At the rev-vdW-DF2 level, tetragonal In3Al2P5 [I-4m2, #119] (biaxial ε∥ = +1%, (001) plane) shows a computed lowest direct bandgap of 1.181 eV. Experimentally, In3Al2P5 (alloy, P63mc) has a band gap of 2.23 eV (nanostructure, 300 K, photoluminescence).
At the TASK level, Ruddlesden–Popper Sr4Ti3O10 shows a computed lowest direct bandgap of 3.022 eV.